According to r²SCAN, A15 V3Pt (Pm-3n, No. 223) (+0.75% uniaxial strain along [110]) has a lowest q = 0 optical phonon frequency ν_opt (minus sign if imaginary) of 90.89 cm^-1.
According to optB88-vdW, WRh2Cu (Pmmm, No. 47) has a density of states within about 0.2 eV of the Fermi energy of 0.553 states/eV per atom and a mean magnitude of the group velocity on the Fermi surface of 5.741 10⁵ m/s.
At the r²SCAN level, LaSbS2F2 (Pmn2_1, No. 31) shows a d_max from La to its first coordination shell of 2.390 angstrom.
According to WC, CoMoN2 (P6_3/mmc, No. 194) has a magnetic moment of 0.72 μ_B/atom.
According to HSE06, silica (Pnma, No. 62) has a calculated smallest direct gap of 8.214 eV. Measurements on SiO2 (P42/mnm) find an optical gap of 8.75 eV (single crystal, 290 K, optical absorption threshold).
At the PBEsol level, YZr2Ni2 (I4/mmm, No. 139) shows an atomic volume of 19.4 Å³/atom.
According to PBEsol, antimony pentaselenide (Fdd2, No. 43) has a lowest q = 0 optical phonon frequency ν_opt (minus sign if imaginary) of 10.64 cm^-1.
At the AM05 level, MgMnPt2 (Pmmm, No. 47) (+2.25% uniaxial strain along [110], other dimensions held) shows a calculated bandgap of 0.00 eV.
According to BLYP, Li2MgBr4 (Cmmm, No. 65) has an average electronic part of the relative permittivity of 3.265 and a directionally averaged long-wavelength refractive index of 1.807.
At the SevenNet-l3i5 (machine-learned potential) level, ThOsH6 (R-3m, No. 166) (remark: without LO-TO splitting) shows a top zone-centre optical mode of 2151 cm^-1.
According to WC, Ni2AuCu (Cmmm) has an atomic volume of 12.5 Å³/atom.
According to PBEsol, SnZr3CGe3 (P3m1, No. 156) has an atomic volume of 20.3 Å³/atom.
According to HSE06, K2SrTa2O7 (I4/mmm, No. 139) has a calculated smallest direct gap of 4.027 eV.
At the AM05 level, cubic aluminum antimonide (+1.5% biaxial strain in the (110) plane) shows a strain energy per atom of 4.395 meV atom⁻¹ and an average in-plane normal stress (+ tensile, − compressive) of 1.577 GPa.
According to HSE06, ScPt2Ga (P6_3/mmc, No. 194) has a stiffness matrix element C33 of 229.5 GPa, a stiffness matrix element C44 of 42.10 GPa, a Poisson's ratio (Voigt–Reuss–Hill average) of 0.385, a longitudinal wave velocity of the polycrystalline aggregate of 4.196 km/s, a polycrystalline transverse sound velocity of 1.814 km/s and a Debye temperature from elastic wave velocities of 236.8 K.
According to LDA, L12 TaCo3 (Pm-3m) has a density of states within about 0.4 eV of the Fermi energy of 1.071 states/eV per atom.
According to B3PW91, wurtzite cadmium sulfide (P6_3mc, No. 186) has a calculated bandgap of 2.32 eV. When it is measured, the band gap is 2.5 eV (298 K).
At the PBEsol level, BaAgCuZn (R3m) shows a density of states within about 0.2 eV of the Fermi energy of 0.545 states/eV per atom, a G_VRH of 18.84 GPa, a Young's modulus (Voigt–Reuss–Hill average) of 49.90 GPa, a stiffness matrix element C11 of 92.88 GPa, a stiffness matrix element C12 of 40.90 GPa and a stiffness matrix element C13 of 24.99 GPa.
At the LDA level, 1T-manganese diselenide (P-3m1, No. 164) shows a calculated bandgap of 0.00 eV.
According to AM05, AgCuPS4 (I-4, No. 82) (-1.5% biaxial strain in the (001) plane) has a calculated bandgap of 0.00 eV.
At the mTASK level, AuGaS2 (Cc, No. 9) shows a calculated bandgap of 2.48 eV.
According to PET-OMAD-S (machine-learned potential), YScCS (P-6m2, No. 187) has an atomic volume of 16.7 Å³/atom.
At the PBEsol level, Rb4SSe (P4/mmm, No. 123) shows a calculated bandgap of 1.87 eV.
According to PBEsol, sodium antimony disulfide (Pm, No. 6) has a lattice parameter a of 4.031 angstrom, a unit-cell parameter b of 3.921 angstrom, a length of lattice vector c of 5.811 angstrom, a ρ_calc of 3.777 g cm⁻³, an average distance from each atom to its closest neighbor of 2.551 angstrom and a conventional unit-cell parameter β of 91.23 degrees. Experiment gives NaSbS2 (β, NaCl type, high-temperature modification, Fm-3m) a density of 3.6 g/cm³ (X-ray density).